Computed values

PdAl₂ [P-62m, no. 189]
functional: PET-OMAD-S (machine-learned potential)
lowest optical phonon at the zone centre (negative if imaginary): 86.99 cm⁻¹

RaGa₂Br₆ [R3, no. 146]
functional: HSE06+D3(BJ)
volume: 35.3 Å³/atom

Na₂MoBr₆ [R-3, no. 148], under uniaxial strain of -4.5% in the [11-20] direction, other dimensions fixed
functional: rVV10
remark: without LO-TO splitting
highest zone-center phonon frequency: 227 cm-1

Hg₂Pd₃ [C2/m, no. 12]
functional: r²SCAN
volume: 17.0 Å³/atom

Ag5H4F [R-3m]
functional: PBEsol
formation energy: 0.00 eV/atom

cubic tantalum carbide, +2.25% [001]/[110] shear strain
functional: SCAN
density of states within about 0.2 eV of the Fermi level: 0.299 states/eV per atom
mean Fermi velocity: 9.917 10⁵ m/s
Drude plasma energy (mean over directions): 8.520 eV
resistivity times mean free path, ρλ (mean over directions): 6.904 10⁻¹⁶ Ω m²
energy relative to the unstrained cell: 3.459 meV/atom
shear stress: 4.489 GPa
measured: unstrained TaC (Fm-3m): plasma energy 7.9 eV (fit to optical phase data)

ScInN₂ [R3m, no. 160], under uniaxial strain of +1.5% in the [0001] direction, other dimensions fixed
functional: PBEsol
lowest optical phonon at the zone centre (negative if imaginary): 106.0 cm⁻¹

HfCuAl [Immm, no. 71], lattice parameters set to HfCuZn values
functional: vdW-DF2
density of states within about 0.2 eV of the Fermi level: 0.794 states/eV per atom

AgAlSiSe₄ [I-4, no. 82]
functional: PBEsol+D3(BJ)
remark: doubtful: it includes the strain energy of another functional's geometry
formation energy: -0.43 eV/atom

MgZnSSe [P4/mmm, no. 123]
functional: PBEsol
volume: 17.9 Å³/atom

MgNiGa [I4mm]
functional: r²SCAN
volume: 14.4 Å³/atom

Cs3Li3As2 [R-3m]
functional: HSE06
formation energy: -0.55 eV/atom

WMoS₃Se [P3m1, no. 156], +3.6% axial strain in the [0001] direction
functional: LDA
volume: 18.1 Å³/atom

Ti₃HfIn₂ [P4/mmm, no. 123]
functional: PBEsol
elastic constant C33: 146.9 GPa
elastic constant C44: 87.55 GPa
Drude plasma energy (mean over directions): 3.648 eV
Drude plasma energy (in the basal plane): 4.109 eV
resistivity times mean free path, ρλ (mean over directions): 12.47 10⁻¹⁶ Ω m²
resistivity times mean free path, ρλ (in the basal plane): 9.648 10⁻¹⁶ Ω m²

ZrPt2SSe5 [P3m1], +2.25% uniaxial strain along [0001]
functional: rVV10
remark: without LO-TO splitting
highest zone-center phonon frequency: 291 cm-1

TaMo₂WN₂ [P4mm, no. 99]
functional: PBEsol
volume: 11.9 Å³/atom

AlZr [P-3m1, no. 164]
functional: AM05
density of states within about 0.2 eV of the Fermi level: 0.763 states/eV per atom
mean Fermi velocity: 4.059 10⁵ m/s

Sc₂SiGeO₇ [Cm, no. 8], -2.25% biaxial strain parallel to (001)
functional: r²SCAN+D3(BJ)-ATM
mean electronic relative permittivity: 3.460
long-wavelength refractive index (mean over directions): 1.860

TiNb2MoN4 [Pmm2]
functional: HSE06
volume: 10.0 Å³/atom

Mo₃TeS₈ [R-3m, no. 166]
functional: rVV10
net magnetic moment: 0.19 μB/atom

CaAg₂Te₂ [P-3m1, no. 164]
functional: SCAN+rVV10
computed band gap: 1.28 eV

Zr₂Cr₃Ir [R-3m, no. 166], lattice parameters set to Zr₂V₃Ir values
functional: r²SCAN
lowest optical phonon at the zone centre (negative if imaginary): 91.23 cm⁻¹

Ta₂V₂WCr [P4mm, no. 99]
functional: PBEsol
density of states within about 0.4 eV of the Fermi level: 1.076 states/eV per atom
highest zone-centre vibration of the computed cell: 297.9 cm⁻¹
energy of mixing from Ta4WCr and V4WCr in the P4/mmm structure: 22.00 meV/atom

InGaN2 [P-4m2]
functional: optB88-vdW
computed band gap: 0.43 eV
measured: In0.5Ga0.5N (alloy, wurtzite, P63mc): band gap 1.75 eV (film, 295 K, optical absorption)